Calculated properties

BN (boron nitride) [P$\bar{6}$m2], +1% (0001) biaxial strain; rev-vdW-DF2; lattice constant a: 2.536 Å; lattice constant c: 6.480 Å; density: 2.284 g/cm³; mean distance to the nearest neighbour: 1.464 Å; shortest distance from N to its first shell of neighbours: 1.464 Å; longest distance from N to its first shell of neighbours: 1.464 Å [experiment: unstrained BN (phase not stated): density 2.2 g/cm³ (293 K); unstrained BN (α, hexagonal, P-6m2): a = 2.504, c = 6.661 Å]
Co$_{4}$NiSi$_{10}$ [C2/m]; PBE; lattice constant a: 12.58 Å; lattice constant b: 3.797 Å; lattice constant c: 9.307 Å; density: 4.941 g/cm³; mean distance to the nearest neighbour: 2.312 Å; β of the conventional cell: 119.6 °
InGaAl2O6 [R3]; PBE; lattice constant a: 5.054 Å; lattice constant c: 13.74 Å; density: 5.484 g/cm³; mean distance to the nearest neighbour: 1.929 Å
CoCu [R$\bar{3}$m]; PBEsol; lattice constant a: 2.469 Å; lattice constant c: 12.46 Å; density: 9.279 g/cm³; mean distance to the nearest neighbour: 2.469 Å
ordered Sn$_{0.5}$Ge$_{0.5}$O$_{2}$ [Cmmm]; PBEsol; lattice constant a: 6.456 Å; lattice constant b: 6.560 Å; lattice constant c: 3.054 Å; density: 6.557 g/cm³; mean distance to the nearest neighbour: 1.932 Å; shortest distance from Sn to its first shell of neighbours: 2.029 Å
NiPtSi$_{2}$ [Pmn2$_{1}$]; PBEsol; lattice constant a: 3.486 Å; lattice constant b: 5.356 Å; lattice constant c: 5.787 Å; density: 9.528 g/cm³; mean distance to the nearest neighbour: 2.348 Å
WRuIrCo [Pmmm]; PBEsol; lattice constant a: 3.711 Å; lattice constant b: 3.735 Å; lattice constant c: 3.816 Å; density: 16.83 g/cm³; mean distance to the nearest neighbour: 2.633 Å; shortest distance from Ir to its first shell of neighbours: 2.633 Å
ordered GeSe$_{0.75}$Te$_{0.25}$ [Pm], -1% (001) biaxial strain; r2SCAN+rVV10; lattice constant a: 4.540 Å; lattice constant b: 3.851 Å; density: 5.553 g/cm³; mean distance to the nearest neighbour: 2.571 Å; shortest distance from Ge to its first shell of neighbours: 2.537 Å
ordered NiGe$_{0.25}$Si$_{0.75}$ [Pm], -1% (001) biaxial strain; PBEsol; lattice constant a: 5.129 Å; lattice constant b: 3.325 Å; lattice constant c: 5.648 Å; density: 6.752 g/cm³; mean distance to the nearest neighbour: 2.272 Å; shortest distance from Ge to its first shell of neighbours: 2.316 Å
ordered Ta$_{0.25}$Nb$_{0.75}$N [R$\bar{3}$m], P = 4 GPa; PBE; lattice constant a: 3.117 Å; lattice constant c: 30.41 Å; density: 10.04 g/cm³; mean distance to the nearest neighbour: 2.192 Å; shortest distance from N to its first shell of neighbours: 2.181 Å; longest distance from N to its first shell of neighbours: 2.225 Å
ordered CaCd$_{3}$Si$_{0.5}$Ge$_{0.5}$ [P4mm], uniaxial strain ε = -0.8% along [001]; PBEsol; lattice constant a: 6.203 Å; lattice constant c: 5.961 Å; density: 6.193 g/cm³; mean distance to the nearest neighbour: 2.761 Å; shortest distance from Ge to its first shell of neighbours: 2.574 Å; longest distance from Ge to its first shell of neighbours: 2.753 Å
AsCoRu [Pnma]; PBE; lattice constant a: 5.078 Å; lattice constant b: 3.798 Å; lattice constant c: 8.129 Å
C$_{2}$SiTi [P6$_{3}$mc]; LDA; lattice constant a: 3.201 Å; lattice constant c: 10.18 Å; density: 3.677 g/cm³; mean distance to the nearest neighbour: 1.899 Å
BaK$_{2}$Si$_{4}$ [Ima2], -0.75% (001) biaxial strain; PBE; lattice constant a: 9.960 Å; lattice constant b: 19.05 Å; lattice constant c: 9.038 Å; density: 2.539 g/cm³; mean distance to the nearest neighbour: 2.800 Å; shortest distance from Si to its first shell of neighbours: 2.403 Å
Ti4CN3 [Cmmm]; PBEsol; lattice constant a: 5.982 Å; lattice constant b: 8.455 Å; lattice constant c: 2.985 Å; density: 5.400 g/cm³; mean distance to the nearest neighbour: 2.106 Å
ordered In$_{0.5}$Ga$_{0.5}$Se$_{0.75}$Te$_{0.25}$ [P3m1]; r2SCAN+D3(BJ); lattice constant a: 3.964 Å; lattice constant c: 33.44 Å; density: 5.355 g/cm³; mean distance to the nearest neighbour: 2.584 Å
MoN$_{6}$Nb$_{5}$ [P$\bar{6}$m2], -3% (0001) biaxial strain; LDA; lattice constant a: 2.847 Å; lattice constant c: 16.70 Å; density: 9.134 g/cm³; mean distance to the nearest neighbour: 2.144 Å; shortest distance from N to its first shell of neighbours: 2.118 Å; longest distance from N to its first shell of neighbours: 2.177 Å
HfO$_{4}$W [P2$_{1}$]; PBEsol; lattice constant a: 5.028 Å; lattice constant b: 4.997 Å; lattice constant c: 5.260 Å; density: 10.97 g/cm³; mean distance to the nearest neighbour: 2.047 Å; β of the conventional cell: 102.4 °
SnWTe4 [P2/m], at 4 GPa; rev-vdW-DF2; lattice constant a: 5.954 Å; lattice constant b: 3.617 Å; lattice constant c: 7.511 Å; density: 8.393 g/cm³; mean distance to the nearest neighbour: 2.746 Å; mean distance from the Te site to its 3 nearest neighbours: 2.856 Å
alpha-germanium monoselenide, -2% (100) biaxial strain; rVV10; lattice constant a: 11.41 Å; lattice constant b: 3.872 Å; lattice constant c: 4.395 Å; density: 5.185 g/cm³; mean distance to the nearest neighbour: 2.619 Å; shortest distance from Ge to its first shell of neighbours: 2.619 Å [experiment: GeSe (orthorhombic layered alpha phase, Pnma): a = 10.84 Å (powder, Pnma setting, X-ray diffraction reference card, on the paper's own axes); unstrained GeSe (orthorhombic, Pnma): density 5.52 g/cm³]
Fe$_{3}$Ir [Cmmm], P = 4 GPa; r2SCAN; lattice constant a: 2.842 Å; lattice constant b: 4.330 Å; lattice constant c: 8.213 Å; density: 11.82 g/cm³; mean distance to the nearest neighbour: 2.462 Å; mean distance from the Fe site to its 14 nearest neighbours: 2.700 Å
Se$_{4}$TaW [P$\bar{3}$m1], +0.5% (0001) biaxial strain; r2SCAN+D3(BJ); lattice constant a: 3.393 Å; lattice constant c: 25.91 Å; density: 8.751 g/cm³; mean distance to the nearest neighbour: 2.565 Å; shortest distance from W to its first shell of neighbours: 2.549 Å; longest distance from W to its first shell of neighbours: 2.550 Å [experiment: unstrained W0.50Ta0.50Se2 (alloy, CdCl2 type, R-3m): density 8.999 g/cm³ (powder, X-ray density)]
As$_{2}$Ni$_{6}$P [P$\bar{6}$], +2.25% (0001) biaxial strain; PBEsol; lattice constant a: 6.080 Å; lattice constant c: 3.331 Å; density: 8.302 g/cm³; mean distance to the nearest neighbour: 2.286 Å; shortest distance from Ni to its first shell of neighbours: 2.224 Å; longest distance from Ni to its first shell of neighbours: 2.885 Å
HfZrSe2Te2, sheet, +6% uniaxial strain along a shortest lattice vector; PBE; lattice constant a: 4.102 Å; lattice constant b: 6.627 Å; mean distance to the nearest neighbour: 2.760 Å; height between the outermost atoms: 3.609 Å; shortest distance from Se to its first shell of neighbours: 2.671 Å; longest distance from Se to its first shell of neighbours: 2.751 Å